Computed values

1. tetragonal Nb7Mo (P4/mmm, No. 123), -0.75% biaxial strain parallel to (110): r2SCAN volume 17.6 Å³/atom
2. monoclinic C2H4O2SSe (Pc, No. 7), under 3 GPa: LDA hole mass (harmonic mean over directions) 1.231 m_e
3. Ni2Mo3O8 (P63mc), +2% uniaxial strain along [0001]: PBEsol (remark: doubtful: a label or description may not fit the structure that was computed) density of states within about 0.4 eV of the Fermi level 0.408 states/eV per atom, spin polarisation near the Fermi level -44.14 %, largest spin moment on one atom 1.470 μB, energy relative to the unstrained cell 1.565 meV/atom, uniaxial stress, positive in tension 2.744 GPa; vs observed: unstrained Ni2Mo3O8 (hexagonal, polar honeycomb M2Mo3O8 type, P63mc): ordered moment 1.1 μB (single crystal, for Ni, 2 K, single-crystal neutron diffraction)
4. Ga4Se3S (Cm), Cm order with 50% unlike pairs: r²SCAN+D3(BJ) calculated band gap 1.58 eV
5. VCoGe (Pnma), -2.4% biaxial strain in the (001) plane, other dimensions held: r2SCAN mean in-plane stress, positive in tension -12.49 GPa
6. CaTiH4 (R-3m), on the lattice of SrTiH4: HSE06 bulk modulus 51 GPa
7. tetragonal CaFeNiSi2 (I-4m2, No. 119): PBEsol formation energy -0.62 eV/atom
8. tetragonal V7Rh (I4/mmm, No. 139), -2% biaxial strain parallel to (001): MACE-MPA-0 (machine-learned potential) volume 13.2 Å³/atom
9. AgCo4 (I4/m), on the lattice of IrCo4: PBEsol density of states within about 0.2 eV of the Fermi level 0.913 states/eV per atom, spin polarisation near the Fermi level -66.80 %, largest spin moment on one atom 1.590 μB, magnetocrystalline anisotropy (positive for an easy axis) 0.036 meV/atom, magnetocrystalline anisotropy per volume (positive for an easy axis) 0.518 MJ/m³, orbital moment of the most magnetic element 0.073 μB
10. orthorhombic FrKMnF5 (Pmmm, No. 47), shear strain of +5.4% between the [001] and [100] directions: PBEsol (remark: doubtful) hole mass (harmonic mean over directions) 2.079 m_e
11. Y6ScInN8 (P2/m): HSE06 formation energy -1.64 eV/atom
12. cubic NiF2 (Pa-3, No. 205), same cell size and shape as PdF2: r2SCAN mean distance to the nearest neighbour 2.160 Å, mean distance from the Ni site to its 6 nearest neighbours 2.160 Å